First-principles data

| Crystal | Symmetry | System | Theory | Theoretical band gap [eV] | experiment |
|---|---|---|---|---|---|
| h-ScN | - | - | WC | 0.35 | ScN (rock salt, Fm-3m): band gap = 1.2 eV (ARPES) |
| La1 O7 Sc1 Si2 | C2 | same cell size and shape as LaLuSi₂O₇ | DFT-PBEsol | 4.40 | - |